Calculated properties

DFT (r2SCAN) predicts that BaPtSnGe₂ (space group #107) has a D_calc of 8.425 g/cm^3, an average nearest-neighbor distance of 2.774 Å, an a of 4.733 Å, a unit-cell edge length c of 10.49 Å and a Pt-site bond length averaged over the 5 nearest neighbours of 2.584 Å.
DFT (r2SCAN) predicts that Zr₃AlC (space group #221) has a D_calc of 5.627 g/cm^3, an average nearest-neighbor distance of 2.447 Å, an a of 4.519 Å and a Zr-site bond length averaged over the 2 nearest neighbours of 2.259 Å.
DFT (r2SCAN) predicts that Ta₅Mo (space group #65) has a D_calc of 15.73 g/cm^3, an average nearest-neighbor distance of 2.800 Å, an a of 4.637 Å, a b lattice parameter of 13.97 Å, a unit-cell edge length c of 3.261 Å and a Mo-site bond length averaged over the 8 nearest neighbours of 2.798 Å.
DFT (r2SCAN) gives orthorhombic lanthanum indate a D_calc of 7.119 g/cm^3, an average nearest-neighbor distance of 2.209 Å, an a of 5.950 Å, a b lattice parameter of 8.251 Å, a unit-cell edge length c of 5.735 Å and a La-site bond length averaged over the 6 nearest neighbours of 2.521 Å. When LaInO3 (Pnma) is measured, a = 5.941, b = 8.219, c = 5.725 Å (orthorhombic perovskite, single crystal, Pnma setting, on the paper's own axes).
DFT (r2SCAN) gives ZrAg₅Ga (space group #123) a D_calc of 8.734 g/cm^3, an average nearest-neighbor distance of 2.739 Å, an a of 4.330 Å, a unit-cell edge length c of 7.100 Å and a mean distance between the Ag site and its first-shell neighbors of 2.960 Å.
DFT (r2SCAN) predicts that TaNbCu₂Si₄ (space group #99) has a D_calc of 7.657 g/cm^3, an average nearest-neighbor distance of 2.491 Å, an a of 3.574 Å, a unit-cell edge length c of 8.715 Å and a Ta-site bond length averaged over the 12 nearest neighbours of 2.759 Å.
DFT (r2SCAN) gives ScRhNiCd (space group #216) a D_calc of 8.457 g/cm^3, an average nearest-neighbor distance of 2.730 Å, an a of 6.304 Å and a Cd-site bond length averaged over the 8 nearest neighbours of 2.730 Å.
DFT (r2SCAN) predicts that Rh₂CoAl₄ (space group #166) has a D_calc of 6.277 g/cm^3, an average nearest-neighbor distance of 2.499 Å, an a of 4.139 Å, a unit-cell edge length c of 19.93 Å and a Rh-site bond length averaged over the 11 nearest neighbours of 2.617 Å.
DFT (r2SCAN) predicts that KGaTe₂ (space group #122) has a D_calc of 4.151 g/cm^3, an average nearest-neighbor distance of 2.848 Å, an a of 7.875 Å, a unit-cell edge length c of 9.393 Å and a K-site bond length averaged over the 4 nearest neighbours of 3.504 Å.
r²SCAN+D3(BJ) gives hafnium ditelluride (space group #12) a D_calc of 7.784 g/cm^3, an average nearest-neighbor distance of 2.881 Å and a mean bond length at the Te site for 3-fold coordination of 2.882 Å.
DFT (PBEsol) gives SnHg₄S₂Te₃ (space group #8) a D_calc of 8.442 g/cm^3, an average nearest-neighbor distance of 2.688 Å, an a of 7.558 Å, a b lattice parameter of 4.141 Å, a unit-cell edge length c of 17.21 Å and a β angle of the conventional unit cell of 92.62 deg.
HSE06+D3 predicts that In2AlGaS2Se2 (space group Pm) has a D_calc of 4.373 g/cm^3, an average nearest-neighbor distance of 2.439 Å, an a of 6.609 Å, a b lattice parameter of 3.804 Å, a unit-cell edge length c of 8.607 Å and a β angle of the conventional unit cell of 105.8 deg.
DFT (r2SCAN) gives TaHf₃C₄ (space group #221) a D_calc of 13.14 g/cm^3, an average nearest-neighbor distance of 2.294 Å, an a of 4.589 Å and a Hf-site bond length averaged over the 6 nearest neighbours of 2.294 Å.
DFT (r2SCAN) gives RhAsSe (space group #29) a D_calc of 8.014 g/cm^3, an average nearest-neighbor distance of 2.439 Å, an a of 5.966 Å, a b lattice parameter of 5.990 Å, a unit-cell edge length c of 5.956 Å and a Se-site bond length averaged over the 4 nearest neighbours of 2.506 Å. In the lab, RhAsSe (pyrite type, Pa-3) shows a density of 8.16 g/cm³ (298 K, X-ray density).
DFT (r2SCAN) gives NbCd2 (space group P6/mmm) a D_calc of 9.034 g/cm^3, an average nearest-neighbor distance of 2.826 Å, an a of 4.709 Å, a unit-cell edge length c of 3.042 Å and a Cd-site bond length averaged over the 11 nearest neighbours of 2.994 Å.
DFT (PBEsol) gives CaSb₂SnO₆ (space group #146) a D_calc of 5.274 g/cm^3, an average nearest-neighbor distance of 2.055 Å, an a of 5.915 Å, a unit-cell edge length c of 15.53 Å and a Sb-site bond length averaged over the 6 nearest neighbours of 2.472 Å.